[rev-vdW-DF2] aluminum monoselenide (AlSe) (C2/m), atomically thin sheet, 5 layers: electron affinity = 3.80 eV
[PBE] wurtzite ZnO (P63mc), (10-10) surface, 5.7 Å film: nearest-neighbor distance averaged over all atoms = 1.893 Å, height difference between the highest and lowest nuclei in the film = 3.827 Å, shortest nearest-neighbor distance = 1.871 Å
[r²SCAN+rVV10] WTaS4 (Cm), neutral Ta_i, 36-atom cell: density of electronic states g(E) within roughly 0.4 eV on either side of the Fermi level = 0.114 states/eV per atom
[PBEsol] CoZnO2 (P-4m2), neutral O interstitial, 32-atom cell: density of electronic states g(E) within roughly 0.4 eV on either side of the Fermi level = 0.460 states/eV per atom, total spin magnetic moment of the cell = 0.000 μB, maximum local spin moment = 2.094 μB
[PBEsol+D3] Cd3MgS4(010) slab (P21/m), 9.5 Å film (remark: doubtful: it includes the strain energy of another functional's geometry): γ_surf = 1.16 J/m²
[MACE-MPA-0 (machine-learned potential)] CoCu5 (P2/m): formation energy from the elements = 0.08 eV/atom
[B3LYP] CaMg4O5 (R-3m), P substituting for O (site 2 of 3), 6.67% P: calculated widest band gap in the vicinity of the Fermi level = 3.187 eV, calculated ε(lowest unoccupied) − ε(highest occupied) = 0.000 eV, total spin magnetic moment of the cell = 1 μB, maximum local spin moment = 0.339 μB
[PET-OMat-S (machine-learned potential)] Pb4S3Se(10-10) slab (R-3m), 3.6 Å film: γ_surf = 0.36 J/m²
[PBEsol] tungsten diphosphide (WP2) (C2/m): cell parameter a = 8.466 Å, lattice parameter b = 3.151 Å, cell length c = 7.455 Å, density = 9.407 g/cm³, nearest-neighbor distance averaged over all atoms = 2.381 Å, conventional unit-cell parameter β = 119.2 degrees; vs measured: a = 8.49, b = 3.162, c = 7.456 Å (alpha, monoclinic OsGe2-type, single crystal, single-crystal X-ray diffraction, on the paper's own axes), density = 9.3 g/cm³ (α)
[PET-OMat-S+D3(BJ) (machine-learned potential)] CdMg2O3(110) slab (I4/mmm), 4.4 Å film: γ_surf = 0.92 J/m²
[PBE] GeSiO4 (P-421m), neutral Va_O (next to 2 Ge and 1 Si), 24-atom cell, from the pure elements (remark: doubtful: it includes the strain energy of another functional's geometry): energy of formation = 4.07 eV
[LDA] Rh4CdZnO8 (F-43m) (remark: doubtful): m_h* (harmonic average over directions) = 2.074 m_e
[PBE] MnNaP(100) slab (P4/nmm), 7.5 Å film: net magnetization = 0.69 μB per atom
[HSE06@PBE] SnPbS2, (110) film, about 12 Å thick ({100} on the underlying cubic axes), with Mg for the outermost Pb: electron affinity = 3.02 eV
[PBE] cubic rhodium silicide (P213), Ga_Si, 1 in 16: cell parameter a = 4.730 Å, average distance from the impurity site to the 7 nearest atoms = 2.590 Å, ΔV_atom/V_atom = 0.709 %
[HSE06@PBE] AlB2N3 (Cc): calculated E_g (direct) = 4.819 eV